AlInN4Sc2 [P4/mmm, tetragonal]
functional: vdW-DF-cx
conduction-band effective mass: 0.29 mₑ

cubic yttrium oxide [Ia-3, cubic], external pressure of 8 GPa
functional: HSE06@PBE
calculated minimum direct band gap: 6.045 eV
measured: Y2O3 (Ia-3) at ambient pressure: band gap 5.7 eV

La [Im-3m], at 4 GPa
functional: GGA-PBEsol
calculated energy gap: 0.00 eV
measured: La (γ, Im-3m) at ambient pressure: band gap 0 eV (metallic, no gap)

Ga3InO6 [Cm, monoclinic], -1.6% isotropic strain within the (100) plane
functional: HSE06@PBE
calculated minimum direct band gap: 3.539 eV
measured: In0.5Ga1.5O3 (alloy, monoclinic beta-Ga2O3 type (dominant), C2/m): band gap 4.55 eV (film)

Mo2SSe3, sheet, +2% in-plane uniaxial strain perpendicular to the shortest lattice vector, other dimensions fixed
functional: PBE+rVV10L
remark: doubtful
ionization potential: 5.36 eV

CGe2Si [Cm, monoclinic]
functional: vdW-DF-cx
D(E) averaged from about 0.2 eV below to about 0.2 eV above EF: 0.050 states/eV per atom

tantalum arsenide [I41md, tetragonal]
functional: MACE-MPA-0 (machine-learned potential)
volume per atom: 17.5 Å³/atom

HZO [Pmmn, orthorhombic]
functional: LDA
length of lattice vector a: 3.545 Å
b: 3.545 Å
cell parameter along the c axis: 10.19 Å
calculated density: 8.656 g/cm3
average nearest-neighbor distance: 2.063 Å

magnesium metasilicate [R3c, rhombohedral], +1.2% isotropic strain within the (0001) plane
functional: GGA-PBE
calculated energy gap: 4.80 eV
measured: unstrained MgSiO3 (enstatite, Pbca): band gap 8.8 eV (300 K, normal-incidence specular reflectance)

Cr2F18Li6V [P-3m1, trigonal]
functional: PBE+U
ΔEf: -3.00 eV atom⁻¹

FeB-type titanium monosilicide [Pnma, orthorhombic], uniaxial strain ∥ [001]: -1%
functional: MACE-MPA-0 (machine-learned potential)
strain energy: 1.149 meV atom⁻¹
longitudinal stress in uniaxial tension (+) or compression (−): -2.477 GPa

Cu3Ni3Sn2 [R3m, rhombohedral], external pressure of 6 GPa
functional: r²SCAN
length of lattice vector a: 4.162 Å
cell parameter along the c axis: 20.48 Å
calculated density: 9.796 g/cm3
average nearest-neighbor distance: 2.528 Å
d_min(Cu–first shell): 2.514 Å
longest Cu–neighbour distance in the first coordination sphere: 2.971 Å

HfN2Zr [P-6m2, hexagonal], -3.6% isotropic strain within the (0001) plane
functional: GGA-PBEsol
remark: without LO-TO splitting
top zone-centre optical mode: 661 1/cm

B20 nickel monosilicide [P213, cubic]
functional: GGA-PBEsol
volume per atom: 11.2 Å³/atom
measured: NiSi (Pnma): volume 12.09 Å³/atom (diffraction)

PtSeTeZn [P4/mmm, tetragonal]
functional: GGA-PBEsol
ΔEf: -0.20 eV atom⁻¹

zinc-blende GeSi, +2% [111] uniaxial strain, lateral dimensions fixed
functional: GW (G₀W₀@PBE)
calculated minimum direct band gap: 2.127 eV